neodymium antimonide in I4/mmm, #139
functional: PBE
net moment: 0.00 μB per atom
observed: NdSb (Fm-3m): saturation moment per atom = 1.405 μB (single crystal, in a saturating field, 1.8 K, high-field magnetization)

hafnon (hafnium silicate), under +1.5% shear between [110] and [001]
functional: PBEsol
lowest optical phonon at the zone centre (negative if imaginary): 134.7 cm⁻¹
mean electronic relative permittivity: 3.970
long-wavelength refractive index (mean over directions): 1.992
observed: unstrained HfSiO4 (phase not stated): electronic permittivity = 3.8

B5AlN4P2 in Cm
functional: PBE
density: 2.542 g/cm³
mean distance to the nearest neighbour: 1.601 Å
lattice constant a: 11.54 Å
lattice constant b: 2.700 Å
lattice constant c: 8.694 Å
β of the conventional cell: 106.4 °

NiNa₂O₂ in I4/mmm, #139
functional: PBEsol
remark: not the ground state
shear modulus (Hill average): 26.12 GPa
Young's modulus (Hill average): 65.82 GPa
elastic constant C11: 64.88 GPa
elastic constant C12: 23.60 GPa
elastic constant C13: 28.67 GPa
elastic constant C33: 148.3 GPa

SnTiO₄ in Pnc2, #30, uniaxial [010] strain of -0.8%
functional: PBE
remark: without LO-TO splitting
top optical phonon: 755 cm⁻¹

B3 aluminum arsenide, uniaxial [001] strain of +3%
functional: HSE06@PBE
calculated band gap: 2.03 eV
observed: unstrained AlAs (F-43m): band gap = 2.2 eV (298 K)

MoSe2, sheet, +0.75% biaxial strain in its plane
functional: HSE06@PBE
electron affinity: 3.66 eV

WZrSe₂Te₂ in P3m1, #156
functional: PBE+D3(BJ)
density: 8.100 g/cm³
mean distance to the nearest neighbour: 2.706 Å
lattice constant a: 3.454 Å
lattice constant c: 27.31 Å
mean distance from the Zr site to its 6 nearest neighbours: 2.844 Å

PdNi in Pm3̄m, #221
functional: LDA
net moment: 0.00 μB per atom

BiSbSeTe₂ in Cm, #8
functional: PBE+D3(BJ)
lattice constant a: 20.01 Å
lattice constant b: 4.243 Å
lattice constant c: 7.323 Å
density: 7.155 g/cm³
mean distance to the nearest neighbour: 2.972 Å
β of the conventional cell: 96.86 °

AlInSe₂Te in Cm, #8
functional: PBE+D3(BJ)
density of states within about 0.2 eV of the Fermi level: 0.137 states/eV per atom

rhombohedral graphite (carbon) in R3̄m, #166, (0001) plane strained biaxially by +2%
functional: GFN1-xTB (tight binding)
energy relative to the unstrained cell: 30.22 meV/atom
mean in-plane stress, positive in tension: 27.01 GPa

Pb2ZrSnO6 in Pmm2
functional: MACE-MPA-0 (machine-learned potential)
remark: without LO-TO splitting
top optical phonon: 662 cm⁻¹

PbSnS3 in R3m
functional: r2SCAN+rVV10
energy of formation: -0.54 eV per atom

ZnSe2 in P63/mmc
functional: PBE+D3(BJ)
energy of formation: -0.04 eV per atom

selenium in Pmma, #51
functional: vdW-DF-cx
remark: doubtful: it relaxed to a cell whose proportions differ from the given one's by over 8%
calculated band gap: 0.00 eV
observed: Se (P3121): band gap = 1.8 eV (0 K)

La3Y3TaNbO14 in P1, -0.8% biaxial strain in the (001) plane
functional: PBEsol
longest distance from O to its first shell of neighbours: 2.439 Å
strain normal to the (001) plane: 0.486 %

ZrHfGe₂O₈ in I4̄, #82, (001) plane strained biaxially by +0.75%
functional: PBE
calculated smallest direct gap: 4.093 eV

Hf₃Sr₂BaO₉ in P4/mmm, #123
functional: AM05
calculated band gap: 3.56 eV

Pd₅Co₂Pt in Pm, #6
functional: PBEsol
volume: 13.7 Å³ per atom

ceria (CeO2) in Fm-3m, -1% uniaxial strain along [110]
functional: PBE+D3(BJ)
energy relative to the unstrained cell: 0.692 meV/atom
uniaxial stress, positive in tension: -1.674 GPa

Ni₂CoK₃F₉ in C2/m, #12
functional: r²SCAN
largest spin moment on one atom: 2.740 μB

In3GaSe3S, sheet
functional: HSE06@PBE
calculated smallest direct gap: 2.605 eV

ordered Ba₀.₅Sr₀.₅O in P4/mmm, #123, external pressure of 3 GPa
functional: GW (G0W0 from PBE)
calculated smallest direct gap: 3.464 eV